Dy(OH)2Cl (P21/m): theory against experiment

Volume: calculated: rev-vdW-DF2 11.74 Å³/atom; r2SCAN+rVV10 11.5 Å³/atom | expt.: 11.88 Å³/atom (140 K, diffraction)